DFT results

SevenNet-0 (machine-learned potential) run on monoclinic Hf₃GeO₈ (C2/m, No. 12) finished: volume per atom = 12.0 Å3/atom
SevenNet-l3i5+D3(BJ) (machine-learned potential) run on ferroelectric orthorhombic ZrO₂ finished: volume per atom = 11.6 Å3/atom [measured: volume = 11.28 Å³/atom (diffraction)]
DFT (PBE) run on cubic Si₃As₄ (P4̄3m, No. 215) finished: volume per atom = 22.2 Å3/atom
MACE-MPA-0 (machine-learned potential) run on PdSe2 (Pa-3) finished: volume per atom = 20.4 Å3/atom [measured: PdSe2 (Pbca): volume = 21.20 Å³/atom (diffraction)]